DFT results

According to PET-OMat-S (machine-learned potential), orthorhombic lanthanum yttrium oxide has a V/N of 15.5 Å³/atom. At the AM05 level, LaZn5 (P6/mmm) shows a V/N of 17.2 Å³/atom. Measurements on LaZn5 (P6/mmm) find a volume of 18.36 Å³/atom (296 K, diffraction). According to PBEsol, a 2D sheet of Mg2Cd2I5Cl3 (+2% biaxial strain in its plane) has an ionization potential of 6.25 eV. According to PBE, L21 Ni2MnIn has a V/N of 13.9 Å³/atom. Measurements on Ni2MnIn (Fm-3m) find a volume of 14.01 Å³/atom (diffraction). At the PBEsol level, HfWO5 (Pm) (-1.2% uniaxial strain along [001]) shows a V/N of 13.5 Å³/atom. According to PBE+D3(BJ), MoSeTe (P-3m1) (-2.4% biaxial strain in the (0001) plane) has an out-of-plane strain ε⊥ for the (0001) orientation of 1.076 %. At the PET-OMat-S (machine-learned potential) level, FeCoNi (P3m1) (remark: without LO-TO splitting) shows a highest-frequency Γ mode without LO–TO splitting of 269 1/cm. According to vdW-DF2, tolbachite (CuCl2) (C2/m) has a largest single-site spin moment (m_max) of 0.000 μ_B. As measured, CuCl2 (C2/m) has an ordered moment of 0.5 μB (monoclinic layered, for Cu, 2 K, neutron powder diffraction).